Calculated properties

LaTaO4 [P2/c]
functional: PET-OMAD-S (machine-learned potential)
remark: without LO-TO splitting
highest phonon wavenumber at q = 0 (without LO–TO splitting): 756 cm⁻¹
measured: LaTaO4 (P21/c): highest zone-centre phonon = 832 cm⁻¹ (polycrystal, 97.5% dense, infrared reflectivity fit)

NbMo [Cmmm]
functional: PET-OMAD-S (machine-learned potential)
remark: without LO-TO splitting
highest phonon wavenumber at q = 0 (without LO–TO splitting): 236 cm⁻¹

Hf3W2 [R-3m], on the lattice of Ta3W2
functional: PET-OMAD-S (machine-learned potential)
remark: without LO-TO splitting
highest phonon wavenumber at q = 0 (without LO–TO splitting): 188 cm⁻¹

SrCaMgPSb [Cmc2_1]
functional: PBEsol
remark: without LO-TO splitting
highest phonon wavenumber at q = 0 (without LO–TO splitting): 311 cm⁻¹

Sr2SnAgN [P4/mmm]
functional: PET-OMAD-S (machine-learned potential)
remark: without LO-TO splitting
highest phonon wavenumber at q = 0 (without LO–TO splitting): 348 cm⁻¹

CaO3 [Aea2], +1.5% biaxial strain in the (001) plane
functional: LDA
remark: without LO-TO splitting
highest phonon wavenumber at q = 0 (without LO–TO splitting): 939 cm⁻¹

NaMgBiO4 [I-4], at 20 GPa
functional: optB88-vdW
remark: without LO-TO splitting
highest phonon wavenumber at q = 0 (without LO–TO splitting): 621 cm⁻¹

SrN2 [I4/mmm]
functional: r2SCAN
remark: without LO-TO splitting
highest phonon wavenumber at q = 0 (without LO–TO splitting): 1583 cm⁻¹

MnPtO3 [R-3]
functional: CHGNet 0.3.0 (machine-learned potential)
remark: without LO-TO splitting
highest phonon wavenumber at q = 0 (without LO–TO splitting): 537 cm⁻¹

Ni2CuIn3 [P-3m1]
functional: HSE06
remark: without LO-TO splitting
highest phonon wavenumber at q = 0 (without LO–TO splitting): 177 cm⁻¹

MnFeCoSi [F-43m]
functional: BEEF-vdW
remark: without LO-TO splitting
highest phonon wavenumber at q = 0 (without LO–TO splitting): 324 cm⁻¹

LaCuSi3 [I4mm]
functional: r2SCAN
remark: without LO-TO splitting
highest phonon wavenumber at q = 0 (without LO–TO splitting): 352 cm⁻¹